Computed values

crystal	symmetry	system	theory	atomic volume [Å³ per atom]	observed
Ca3AsIBr2	#123	-	r2SCAN meta-GGA	31.3	-
NbZn	#123	-	OFR2	15.6	-
Li2GaBS4	#82	-	optB86b-vdW	17.4	-
KCaClBr2	#63	-	DFT-LDA	28.1	-
YIrAl	#189	-	WC	18.8	-
V2Sn	#139	6 GPa	r²SCAN+SOC	15.1	-
TaAl2	Pmmn	-	r²SCAN+rVV10	16.7	-
HfZrN2Se	#12	-	HSE06 hybrid DFT	15.1	-
BaCrF6	#148	-	DFT (PBEsol)	19.1	BaCrF6 (R-3m): volume = 13.83 Å³/atom (diffraction)
TiTaAl2	#10	-	DFT (PBEsol)	16.5	-
Cu3Au-type Cu3Pt	-	-	PET-MAD-S 1.6 (machine-learned potential)	12.5	-
KScS2	#164	-	PET-MAD-S 1.6+D3(BJ) (machine-learned potential)	22.8	KScS2 (R-3m): volume = 22.76 Å³/atom (292 K, diffraction)